DFT results

[hybrid DFT (HSE06)] tetragonal LiBSiS4 (space group I-4, no. 82): calculated band-gap energy = 4.06 eV
[DFT (PBEsol)] trigonal GaIn2NSb2 (space group P3m1, no. 156), (11-20) biaxial strain, ε = +3%: volume per atom = 26.4 Å^3/atom
[HISS] orthorhombic BeRbCl3 (space group Cmc2_1, no. 36), uniaxial ε_[001] = +2.4%, ε⊥ = 0: calculated smallest valence-to-conduction band gap at the same k-point = 7.416 eV
[SevenNet-0 (machine-learned potential)] rhombohedral ScRbC2O6 (space group R-3, no. 148): formation energy = -2.17 eV atom⁻¹
[hybrid DFT (HSE06)] rhombohedral SnNiLa2 (space group R3m, no. 160): formation energy = -0.47 eV atom⁻¹
[MACE-MPA-0 (machine-learned potential)] hexagonal Co6SiGe2 (space group P-62m, no. 189) (remark: without LO-TO splitting): highest Γ-point phonon frequency = 354 cm^-1
[DFT (PBEsol)] hexagonal ordered SrAg3Al0.5Ga1.5 (space group P-6m2, no. 187): volume per atom = 20.1 Å^3/atom
[PET-OMat-S (machine-learned potential)] tetragonal silicon disulfide (SiS2) (space group I4/mcm, no. 140): volume per atom = 18.1 Å^3/atom; vs lab value: SiS2 (I-42d): volume 21.34 Å³/atom (diffraction)
[DFT-LDA] monoclinic HgNi4Sb (space group C2/m, no. 12): average DOS within approximately ±0.2 eV of the Fermi level = 0.712 states/eV per atom
[MACE-MPA-0 (machine-learned potential)] BaCuIn5 (space group P4/mmm): K0 = 37 GPa
[PBEsol+D3(BJ)] Na8SeS3 (space group Pm-3m): calculated band-gap energy = 2.30 eV
[SevenNet-l3i5 (machine-learned potential)] rhombohedral RuCdF6 (space group R-3, no. 148) (remark: without LO-TO splitting): highest Γ-point phonon frequency = 580 cm^-1
[DFT (r2SCAN)] cubic beryllium sulphide (BeS) (space group F-43m, no. 216), same cell size and shape as BeSe: calculated band-gap energy = 3.90 eV; vs lab value: unstrained BeS (F-43m): band gap 5.5 eV
[hybrid DFT (HSE06)] L12 SnPt3 (space group Pm-3m, no. 221), (001) biaxial strain, ε = +1%: volume per atom = 16.3 Å^3/atom; vs lab value: unstrained SnPt3 (Pm-3m): volume 16.00 Å³/atom (diffraction)
[hybrid DFT (HSE06)] rhombohedral Ga4PN2Sb (space group R3m, no. 160): formation energy = -0.11 eV atom⁻¹
[r2SCAN+rVV10] NaBaAgHfSe4 (space group I-4): orientationally averaged effective hole mass (harmonic average) = 0.683 m₀
[r2SCAN+SOC] Pd5Si (space group R32): calculated band-gap energy = 0.00 eV
[DFT (PBEsol)] monoclinic Zn4AuAg5 (space group C2, no. 5): average DOS within approximately ±0.4 eV of the Fermi level = 0.254 states/eV per atom, maximum phonon frequency at Γ (simulation cell) = 190.2 cm^-1, enthalpy of mixing ΔH_mix from the Immm end members Au3Zn2 and Ag3Zn2 = -7.158 meV per atom
[DFT (r2SCAN)] Sc4Ru (space group I4/m): lowest zone-center optical phonon frequency (negative if imaginary) = 113.9 cm^-1
[r2SCAN+D3(BJ)] CTe2 (space group Pa-3), at 6 GPa: calculated band-gap energy = 0.37 eV
[hybrid DFT (HSE06)] Cu2GeTe3 (space group Imm2), +1% biaxial strain in the (010) plane: volume per atom = 27.4 Å^3/atom
[DFT (r2SCAN)] tetragonal NiSc2La (space group P4/mmm, no. 123): calculated band-gap energy = 0.00 eV
[DFT (r2SCAN)] cubic In5Mg3Ni4 (space group P-43m, no. 215): ρ = 6.382 g/cm3, mean nearest-neighbour distance = 2.643 angstrom, lattice constant a = 6.122 angstrom, ⟨dNN⟩ (Ni site, 8-fold coordination) = 2.651 angstrom
[GAM] cubic distrontium silicide (space group Fm-3m, no. 225), ε_biax = +1.6% in the (001) plane, all other strains zero: strain energy per atom = 3.096 meV per atom, average of the two in-plane principal stresses (tension taken as positive) = 1.165 GPa
[DFT (PBEsol)] Nb5Mo3 (space group P4/mmm), +2% biaxial strain in the (100) plane, other dimensions held: average DOS within approximately ±0.2 eV of the Fermi level = 0.815 states/eV per atom, strain energy per atom = 20.70 meV per atom, average of the two in-plane principal stresses (tension taken as positive) = 9.386 GPa
[vdW-DF3-opt1] rhombohedral silver thiogallate (AgGaS2) (space group R3m, no. 160): formation energy = -0.44 eV atom⁻¹; vs lab value: AgGaS2 (I-42d): formation enthalpy -302.8 kJ/mol (298 K, EMF)
[r2SCAN+D3(BJ)-ATM] rhombohedral scandium aluminate (ScAlO3) (space group R-3, no. 148) (remark: doubtful): orientationally averaged effective hole mass (harmonic average) = 2.021 m₀
[DFT (r2SCAN)] Zn5S2Se2Te (space group R3m), +1.5% biaxial strain in the (10-10) plane: volume per atom = 23.0 Å^3/atom
[hybrid DFT (HSE06)] tetragonal BiInPt2Ti2 (space group I-42d, no. 122): volume per atom = 20.3 Å^3/atom
[DFT (PBEsol)] trigonal ordered Cd0.25Zn0.75S0.25Se0.75 (space group P3m1, no. 156): formation energy = -0.65 eV atom⁻¹
[DFT (r2SCAN)] Tl2ZrF6 (space group P-3m1), +1% biaxial strain in the (0001) plane: strain energy per atom = 0.533 meV per atom, average of the two in-plane principal stresses (tension taken as positive) = 0.490 GPa
[DFT (r2SCAN)] tetragonal CoMo (space group P4/mmm, no. 123): lowest zone-center optical phonon frequency (negative if imaginary) = 178.3 cm^-1